{"compound": "NiCuAl₂", "space_group": "P4/mmm, No. 123", "method": "PET-OMat-S (machine-learned potential)", "ΔEf [eV per atom]": -0.44}
{"compound": "famatinite Cu3SbS4", "space_group": "I-42m", "method": "DFT-PBEsol", "ΔEf [eV per atom]": -0.27, "expt.": "formation enthalpy -248 kJ/mol, or -0.321 eV/atom (powder, 298 K, EMF)"}
{"compound": "ordered AlAs₀.₆Sb₀.₄", "space_group": "I4̄m2, No. 119", "method": "DFT (LDA)", "remark": "doubtful: it includes the strain energy of another functional's geometry", "ΔEf [eV per atom]": -0.30}
{"compound": "TaW₃Mo₃Al", "space_group": "R3, No. 146", "method": "PET-OMAD-S (machine-learned potential)", "ΔEf [eV per atom]": 0.00}
{"compound": "LiIrTe2", "space_group": "P63/mmc", "method": "DFT-PBEsol", "remark": "doubtful: two programs disagree under PBEsol", "ΔEf [eV per atom]": -0.35}
{"compound": "As₄Te₃SeCl₄", "space_group": "P1, No. 1", "method": "PET-OMat-S+D3(BJ) (machine-learned potential)", "ΔEf [eV per atom]": -0.44}
{"compound": "V₂PdN", "space_group": "P6₃/mmc, No. 194", "method": "DFT-HSE06", "remark": "doubtful: it includes the strain energy of another functional's geometry", "ΔEf [eV per atom]": -0.80}
{"compound": "LiInCu₄", "space_group": "F4̄3m, No. 216", "method": "DFT-r2SCAN", "ΔEf [eV per atom]": -0.10}
{"compound": "Ti₃O", "space_group": "R3̄c, No. 167", "method": "DFT-r2SCAN", "ΔEf [eV per atom]": -1.53}
{"compound": "WMoSi", "space_group": "Pmmn, No. 59", "method": "DFT-r2SCAN", "ΔEf [eV per atom]": -0.20}
{"compound": "ZrNbSe₄", "space_group": "I4̄m2, No. 119", "method": "DFT-PBEsol", "ΔEf [eV per atom]": -0.89}
{"compound": "BaCu₂Si", "space_group": "P6₃/mmc, No. 194", "method": "DFT-HSE06", "ΔEf [eV per atom]": -0.28}
{"compound": "GaB₄AsP₃Sb", "space_group": "P1, No. 1", "method": "DFT-PBEsol", "ΔEf [eV per atom]": -0.13}
{"compound": "Sn₃Ge₃S₃Te₂Se", "space_group": "Cm, No. 8", "method": "LAK", "remark": "doubtful: it includes the strain energy of another functional's geometry", "ΔEf [eV per atom]": -0.18}
{"compound": "Ba₃Ca₂Bi₂O₂", "space_group": "P4̄m2, No. 115", "method": "DFT-PBEsol", "ΔEf [eV per atom]": -1.67}
{"compound": "Sr₂ScTaO₆", "space_group": "P4/mmm, No. 123", "method": "DFT (LDA)", "ΔEf [eV per atom]": -3.57}
{"compound": "AgCu2AsO4", "space_group": "Pmn21", "method": "MACE-MPA-0 (machine-learned potential)", "ΔEf [eV per atom]": -0.79}
{"compound": "Lu₂WO₆", "space_group": "I4̄2m, No. 121", "method": "DFT-HSE06", "ΔEf [eV per atom]": -3.00}
{"compound": "Mg₂HgSSe₂", "space_group": "P3m1, No. 156", "method": "r²SCAN+SOC", "ΔEf [eV per atom]": -1.10}
{"compound": "CaCoMnGe₂", "space_group": "I4̄m2, No. 119", "method": "DFT-PBEsol", "ΔEf [eV per atom]": -0.43}
{"compound": "PbZn₄S₄Te", "space_group": "R3m, No. 160", "method": "optB88-vdW", "remark": "doubtful: it includes the strain energy of another functional's geometry", "ΔEf [eV per atom]": -0.68}
{"compound": "TeSe₂", "space_group": "Cmmm, No. 65", "method": "rev-vdW-DF2", "ΔEf [eV per atom]": 0.08}
{"compound": "Sn₂C₃Si₃", "space_group": "R3m, No. 160", "method": "DFT-PBEsol", "ΔEf [eV per atom]": 1.13}
{"compound": "MgTi₂Pt₃", "space_group": "P4/mmm, No. 123", "method": "r²SCAN+D3(BJ)", "ΔEf [eV per atom]": -0.97}